DFT results

(01-12) Ni<sub>2</sub>Cu surface (space group P-3m1, #164); r²SCAN; surface formation energy 2.12 J/m2
Ti<sub>6</sub>VO<sub>12</sub> (space group P1, #1); HSE06; maximum atomic magnetic moment μ<sub>max</sub> 1.49 μB; μ<sub>0M</sub> 0.00 T; energy of the lowest non-ferromagnetic order relative to the ferromagnetic state -2 meV per magnetic atom
AgMnVSe<sub>4</sub> (space group Imma, #74); r2SCAN+U; maximum atomic magnetic moment μ<sub>max</sub> 4.03 μB; μ<sub>0M</sub> 0.37 T; magnitude of the spin polarization at the Fermi level 75 %; energy of the lowest non-ferromagnetic order relative to the ferromagnetic state 52 meV per magnetic atom
zinc silicon nitride (ZnSiN<sub>2</sub>) (space group P4<sub>1</sub>2<sub>1</sub>2, #92); r²SCAN; bulk modulus B<sub>0</sub> 209 GPa
Li<sub>3</sub>Ba<sub>3</sub>BeB<sub>23</sub> (space group P4mm, #99); r²SCAN; net magnetic moment μ 0.00 μ_B/atom
InSn<sub>3</sub>Sb (space group C2/m, #12), pair: In Sb; PET-MAD, in a cluster expansion on structures that the potential relaxed and DFT didn't; chemical ordering energy from a cluster expansion fitted to a machine-learning potential 58 meV per atom
Ti2GeO5 (space group P-3); r2SCAN+U; D<sub>calc</sub> 3.99 g/cm³; E<sub>compound</sub> − E<sub>competing</sub> phases 92 meV per atom
AgGaNb<sub>2</sub>S<sub>5</sub> (space group Pmmm, #47); r2SCAN+rVV10; net magnetic moment μ 0.00 μ_B/atom
WOs (space group Pmma), (001) surface; r²SCAN; surface formation energy 2.62 J/m2
NiMo2O7 (space group Pc); r2SCAN+U+rVV10; formation energy from the elements -1.76 eV per atom
Cr4Se3S3 (space group Cmc21); r2SCAN+rVV10; modulus of rigidity 48 GPa; Young's modulus E 116 GPa
ScMoO<sub>2</sub> (space group P-1, #2); r²SCAN; D<sub>calc</sub> 5.83 g/cm³; E<sub>compound</sub> − E<sub>competing</sub> phases 145 meV per atom; cohesive energy of the solid 6.50 eV per atom; electronic density of states at the Fermi level N(E<sub>F</sub>) 0.11 per eV per atom
(011) Ca<sub>5</sub>P<sub>3</sub> surface (space group Pnma, #62); r2SCAN+rVV10; surface formation energy 0.83 J/m2
Mn<sub>3</sub>ZnN (space group P2<sub>1</sub>/m, #11); r²SCAN; maximum atomic magnetic moment μ<sub>max</sub> 3.31 μB; μ<sub>0M</sub> 0.00 T; magnitude of the spin polarization at the Fermi level 0.00 %; energy of the lowest non-ferromagnetic order relative to the ferromagnetic state -71 meV per magnetic atom; vs observed: Mn3ZnN (phase not stated): ordered moment 1.03 μB (for Mn, Mn(3) site, noncollinear phase below 140 K)
ordered Hf<sub>0.25</sub>Zr<sub>0.75</sub>O<sub>2</sub> (space group P-1, #2); the RPA on formation and cohesion (on r2SCAN's orbitals) (remark: from hcp Zr); RPA formation energy -3.71 eV per atom
Ag<sub>3</sub>GaI<sub>4</sub> (space group Cm, #8), compare: mixture; PBEsol against the same mixture relaxed again; energy above the competing phase assemblage at the GGA-PBEsol level 101 meV per atom
Ni<sub>6</sub>Ga<sub>3</sub>GeAs<sub>2</sub> (space group Pmn2<sub>1</sub>, #31); r²SCAN; formation energy from the elements -0.32 eV per atom
InGa3S6 (space group P31); r2SCAN+rVV10; net magnetic moment μ 0.00 μ_B/atom
cubic BZO (space group Pm-3m, #221); HSE06; computed energy band gap 4.69 eV; vs observed: band gap 4.74 eV (cubic perovskite, UV-visible transmittance)
TaMoO4 (space group Cmmm); r²SCAN; maximum atomic magnetic moment μ<sub>max</sub> 1.57 μB; μ<sub>0M</sub> 0.00 T; energy of the lowest non-ferromagnetic order relative to the ferromagnetic state -146 meV per magnetic atom
LaSc(BH<sub>4</sub>)<sub>6</sub> (space group R32, #155); r2SCANh; net magnetic moment μ 0.00 μ_B/atom
GeRu<sub>2</sub>O<sub>6</sub> (space group P-42<sub>1</sub>m, #113); r²SCAN; atomic volume 10.1 Å³/atom
Hg<sub>2</sub>ZnS<sub>3</sub> (space group P1, #1); r2SCAN+rVV10; atomic volume 22.4 Å³/atom
CuPt3CrS5 (space group P-1); r2SCAN+rVV10; maximum atomic magnetic moment μ<sub>max</sub> 2.70 μB; μ<sub>0M</sub> 0.00 T; energy of the lowest non-ferromagnetic order relative to the ferromagnetic state -4 meV per magnetic atom
ScTa3 (space group P4/nmm); r²SCAN; D<sub>calc</sub> 12.33 g/cm³; E<sub>compound</sub> − E<sub>competing</sub> phases 34 meV per atom; cohesive energy of the solid 6.95 eV per atom; electronic density of states at the Fermi level N(E<sub>F</sub>) 1.19 per eV per atom
Li<sub>2</sub>LaFe<sub>4</sub>As<sub>4</sub> (space group I4/mmm, #139); r²SCAN; formation energy from the elements -0.60 eV per atom
Sn<sub>3</sub>VO<sub>5</sub> (space group P1, #1); r2SCAN+U+rVV10; atomic volume 16.4 Å³/atom
ZrMnAu2 (space group P4/mmm); r²SCAN; D<sub>calc</sub> 12.39 g/cm³; E<sub>compound</sub> − E<sub>competing</sub> phases 80 meV per atom; cohesive energy of the solid 4.40 eV per atom; electronic density of states at the Fermi level N(E<sub>F</sub>) 0.45 per eV per atom
SrCaCrTiO<sub>6</sub> (space group Pc, #7); r2SCAN+U; atomic volume 11.2 Å³/atom
TiNb4Te2S6 (space group P-1), (001) surface; r²SCAN; vacuum work function 3.93 eV
Sr<sub>2</sub>AlSbO<sub>5</sub> (space group P-1, #2); r²SCAN; computed smallest valence-to-conduction band separation at the same k-point 3.28 eV
Al<sub>4</sub>As<sub>2</sub>Se<sub>3</sub> (space group P1, #1); r2SCAN+rVV10; atomic volume 24.0 Å³/atom